Computed values

FH5Rb2Sn (I4mm), ε_[100] = +2.25%, uniaxial by hybrid DFT (HSE06) -> volume 18 Å³ per atom
HRhS2 (Pmn21), -1.6% equibiaxial strain in (010) by sX-LDA -> theoretical smallest direct gap 1.559 eV
intermetallic TaV2Ni6Mg3 (Cmmm) by DFT (r2SCAN) -> elastic Debye temperature 396.1 K
Ti4PbSb (P-6m2) by SevenNet-l3i5 (machine-learned potential) -> elastic constant C11 63.04 GPa, elastic constant C12 176.1 GPa, elastic constant C13 37.25 GPa, elastic constant C33 225.2 GPa, elastic constant C44 -29.24 GPa
TaPt3 (I4/mmm) by HSEsol -> volume 15 Å³ per atom; vs measured: TaPt3 (Pmmn): volume = 15.39 Å³/atom (diffraction)
intermetallic TiCo7 (Fm-3m) by MEAM (force field) -> shear modulus (Hill average) 54.57 GPa, Young's modulus (Hill average) 149.5 GPa, elastic constant C11 217.0 GPa, elastic constant C12 179.1 GPa, elastic constant C44 106.9 GPa, Poisson's ratio (Hill average) 0.370
CoNi3 (P-6m2), +1.5% biaxial strain in the (0001) plane, other dimensions held by N12 -> theoretical band gap 0.0 eV
KZn4Bi3 (P4/mmm) by WC -> theoretical band gap 0.0 eV